First-principles data

TlNiCoMn in F-43m (using the MnCoNiSn cell parameters) was studied in PBEsol, where its lowest optical phonon at the zone centre (negative if imaginary) equals 185.3 cm⁻¹.

Within r2SCAN+SOC, Zr2Hf2CN in Cmmm is found to have a volume of 16 Å³/atom.

MgBaC2O6 in R-3 was studied in RPA@r2SCAN, where its energy of formation equals -2.3 eV/atom. Measurements on MgBaC2O6 (R-3c) find a formation enthalpy of -2351 kJ/mol (298.15 K, temperature dependence of the solubility product).

CsMg4Bi3 in P4/mmm was studied in r2SCAN (remark: without LO-TO splitting), where its top optical phonon equals 260 cm-1.

Zn2Sn2Se3Te in Cm was studied in r2SCAN, where its volume equals 28 Å³/atom.

L12 Rh3V was studied in HISS, where its lowest optical phonon at the zone centre (negative if imaginary) equals 136.1 cm⁻¹.

Within PBEsol, Pb2Ge3S2Se3 in R3m (pressure: 0.5 GPa) is found to have a lowest optical phonon at the zone centre (negative if imaginary) of -58.39 cm⁻¹.

Within SevenNet-l3i5 (machine-learned potential), Ba4SbTe2I in I4/mmm is found to have a shear modulus (Hill average) of 7.84 GPa, a Young's modulus (Hill average) of 21.24 GPa, an elastic constant C11 of 56.17 GPa, an elastic constant C12 of 10.17 GPa, an elastic constant C13 of 10.23 GPa and an elastic constant C33 of 46.77 GPa.

Within MACE-MPA-0 (machine-learned potential), beta-W (ε_biax = +2.4% in the (110) plane) (remark: without LO-TO splitting) is found to have a top optical phonon of 180 cm-1.

Ga2ZnPd4Sc in P4/mmm was studied in r2SCAN, where its energy of formation equals -0.7 eV/atom.

Mn3MgSTe3 in Amm2 was studied in r2SCAN (remark: not the ground state; without LO-TO splitting), where its top optical phonon equals 279 cm-1.

Within GW (G0W0@r2SCAN), WAlScO6 in P-31c is found to have a calculated band gap of 4.2 eV.